Computed values

cubic antiperovskite La₃AlN; PBEsol; density 5.987 g cm⁻³; mean NN distance 2.721 Å; length of lattice vector a 5.026 Å; average of the 12 shortest interatomic distances from the Al site 3.554 Å [measured: a = 5.09 Å (X-ray diffraction)]
Sn4Pb9Si3 (P3m1); PBEsol; density 7.199 g cm⁻³; mean NN distance 2.772 Å; length of lattice vector a 4.560 Å; lattice parameter c 31.05 Å; average of the 4 shortest interatomic distances from the Pb site 2.895 Å
W₃VGeSi₇ (I4mm, #107); PBE; density 8.778 g cm⁻³; mean NN distance 2.591 Å; length of lattice vector a 4.564 Å; lattice parameter c 15.83 Å; average of the 10 shortest interatomic distances from the V site 2.610 Å
AuGaBr4 (Cmmm); PBE+D3(BJ) (remark: doubtful); density 5.817 g cm⁻³
WS2 (Pa-3), at 0.5 GPa; rev-vdW-DF2; density 8.057 g cm⁻³; mean NN distance 2.418 Å; minimum nearest-neighbour distance for W 2.418 Å [measured: WS2 (molybdenite, P63/mmc) at ambient pressure: density = 7.7325 g/cm³ (299 K, X-ray diffraction)]
LuYHg₆ (R3̄m, #166); PBEsol; density 13.79 g cm⁻³; mean NN distance 3.035 Å; length of lattice vector a 4.998 Å; lattice parameter c 24.51 Å; mean first-shell distance at the Hg site 3.151 Å
Al₄PAs₂Sb (Amm2, #38); PBEsol; density 3.586 g cm⁻³; mean NN distance 2.447 Å; length of lattice vector a 8.133 Å; unit cell dimension b 8.135 Å; lattice parameter c 11.49 Å
CdSnO₂ (Cmc2₁, #36); rVV10; density 6.885 g cm⁻³; mean NN distance 2.159 Å; length of lattice vector a 4.599 Å; unit cell dimension b 5.109 Å; lattice parameter c 10.80 Å; average of the 4 shortest interatomic distances from the Cd site 2.365 Å
TlAlCl₄ (thallium tetrachloroaluminate) (I4/mcm, #140); PBE; density 3.829 g cm⁻³; mean NN distance 2.537 Å; length of lattice vector a 6.455 Å; lattice parameter c 15.53 Å; mean first-shell distance at the Cl site 2.348 Å
SrPb₃ (Pm3̄m, #221), -1% biaxial strain in the (001) plane; r2SCAN; density 9.456 g cm⁻³; mean NN distance 3.506 Å; shortest center-to-vertex distance in the Pb coordination polyhedron 3.506 Å; distance from Pb to its farthest first-shell neighbor 3.544 Å; (001) out-of-plane strain 1.130 %
ordered VSe₀.₅Te₀.₅ (P6̄m2, #187); PBEsol (remark: not the ground state); density 6.884 g cm⁻³; mean NN distance 2.608 Å; length of lattice vector a 3.787 Å; lattice parameter c 5.991 Å; average of the 6 shortest interatomic distances from the Te site 2.745 Å
TiCoIrAl (Pmmm, #47); PBE; density 9.973 g cm⁻³; mean NN distance 2.606 Å; length of lattice vector a 3.306 Å; unit cell dimension b 4.031 Å; lattice parameter c 4.074 Å; average of the 12 shortest interatomic distances from the Ir site 2.698 Å